{"formula": "NiAg", "sg": "No. 166", "xc": "PET-OMat-S (machine-learned potential)", "formation energy per atom [eV/atom]": 0.27}
{"formula": "PdS₂", "sg": "No. 205", "case": "in the PdSe₂ lattice", "xc": "DFT-PBEsol", "density of states within about 0.4 eV of the Fermi energy [states/eV per atom]": 0.603}
{"formula": "Y₃Al₂GaO₉", "sg": "No. 164", "xc": "MACE-MPA-0 (machine-learned potential)", "formation energy per atom [eV/atom]": -3.08}
{"formula": "SiGe", "sg": "P63/mmc", "xc": "DFT (LDA)", "volume [Å³/atom]": 17.2}
{"formula": "GaB₅N₃P₃", "sg": "No. 156", "case": "under 4.5 GPa pressure", "xc": "GFN1-xTB (tight binding)", "density of states within about 0.4 eV of the Fermi energy [states/eV per atom]": 0.090}
{"formula": "Zr₂WVO₈", "sg": "No. 65", "case": "(001) biaxial strain, ε = -0.5%", "xc": "DFT (r2SCAN)", "lattice constant a [Å]": 6.687, "lattice parameter b [Å]": 6.763, "length of lattice vector c [Å]": 6.350, "density [g/cm3]": 6.306, "average nearest-neighbor distance [Å]": 1.973, "shortest bond length from V to its first coordination sphere [Å]": 2.023}
{"formula": "KNi₂O₃", "sg": "No. 12", "xc": "DFT (r2SCAN)", "net spin moment [Bohr magnetons per atom]": 0.00}
{"formula": "Ag2IBr", "sg": "P4/mmm", "xc": "PBE+D3", "calculated bandgap energy [eV]": 0.00}
{"formula": "Fe₃Au", "sg": "No. 221", "xc": "DFT-PBE", "net spin moment [Bohr magnetons per atom]": 2.07}
{"formula": "ZrN", "sg": "P63/mmc", "xc": "DFT (LDA)", "remark": "doubtful: it includes the strain energy of another functional's geometry", "formation energy per atom [eV/atom]": -2.12, "experiment": "ZrN (B1, Fm-3m): formation enthalpy = -368.4 kJ/mol, or -1.909 eV/atom"}
{"formula": "CdHg₄S₅", "sg": "No. 160", "xc": "DFT-PBEsol", "density [g/cm3]": 7.033, "average nearest-neighbor distance [Å]": 2.543, "lattice constant a [Å]": 4.159, "length of lattice vector c [Å]": 50.83, "mean bond length between the Hg site and its 4 nearest neighbours [Å]": 2.548}
{"formula": "HfWSi", "sg": "No. 46", "xc": "DFT-PBEsol", "calculated bandgap energy [eV]": 0.00}
{"formula": "WP", "sg": "No. 109", "xc": "rev-vdW-DF2", "lowest Γ-point phonon frequency excluding acoustic modes (imaginary reported as negative) [1/cm]": 112.3}
{"formula": "RbMoRuAs₂", "sg": "No. 119", "case": "uniaxial strain ∥ [110]: +2.4%, transverse dimensions constant", "xc": "PET-OMAD-S (machine-learned potential)", "elastic strain energy [meV/atom]": 4.824, "uniaxial tensile stress (negative in compression) [GPa]": 2.702}
{"formula": "CoNi3Ge2Si2", "sg": "Pm", "case": "+1.2% biaxial strain in the (001) plane", "xc": "DFT-PBEsol", "density of states within about 0.2 eV of the Fermi energy [states/eV per atom]": 0.289, "elastic strain energy [meV/atom]": 3.048, "mean in-plane stress σ∥ (positive = tensile) [GPa]": 3.283}
{"formula": "TaTi₃Si₄", "sg": "No. 47", "xc": "r2SCAN+D3(BJ)", "volume [Å³/atom]": 14.4}
{"formula": "TiTa₂V₅C₄", "sg": "No. 156", "case": "(0001) biaxial strain, ε = -3%", "xc": "DFT-PBEsol", "lattice constant a [Å]": 2.862, "length of lattice vector c [Å]": 18.84, "density [g/cm3]": 8.853, "average nearest-neighbor distance [Å]": 2.026, "shortest bond length from Ti to its first coordination sphere [Å]": 2.081, "longest Ti bond length in the first coordination shell [Å]": 2.081}
{"formula": "InGaSSe", "sg": "P-3m1", "case": "+1.2% biaxial strain in the (0001) plane", "xc": "PBE+D3(BJ)", "lowest Γ-point phonon frequency excluding acoustic modes (imaginary reported as negative) [1/cm]": 19.86}
{"formula": "InGa₂P₃", "sg": "No. 156", "xc": "GFN1-xTB (tight binding)", "volume [Å³/atom]": 23.4}
{"formula": "PbMgSSe", "sg": "No. 25", "xc": "PET-OMat-S (machine-learned potential)", "formation energy per atom [eV/atom]": -0.81}
{"formula": "ScGaSi2O7", "sg": "C2", "xc": "DFT-PBE", "remark": "doubtful: it includes the strain energy of another functional's geometry", "formation energy per atom [eV/atom]": -2.69}
{"formula": "SnSiGeO₆", "sg": "No. 1", "xc": "r2SCAN+rVV10", "harmonic mean of the directional hole effective masses [m_e]": 3.691}
{"formula": "alpha-Fe", "case": "under 2 GPa pressure", "xc": "DFT (r2SCAN)", "stiffness matrix element C12 [GPa]": 166.8, "stiffness matrix element C44 [GPa]": 99.23, "maximum spin magnetic moment on a single atom [μ_B]": 2.660, "polycrystalline Poisson's ratio ν (Hill average)": 0.345, "longitudinal wave speed cL in a polycrystal [km s⁻¹]": 5.888, "polycrystalline transverse sound velocity [km s⁻¹]": 2.862, "experiment": "Fe (Im-3m) at ambient pressure: ordered moment = 2.2 μB (for Fe, neutron scattering), Poisson's ratio = 0.293 (293 K), longitudinal speed of sound = 5.85 km/s (polycrystal, 293 K), transverse speed of sound = 3240 m/s (298 K, Armco iron); Fe (α, Im-3m) at ambient pressure: C12 = 141 GPa (single crystal), C44 = 116 GPa (298 K)"}
{"formula": "Fe5Pt2Ni3", "sg": "P2/m", "case": "at 8 GPa", "xc": "DFT-PBEsol", "longest Fe bond length in the first coordination shell [Å]": 2.661, "dilatation ΔV/V [%]": -3.300}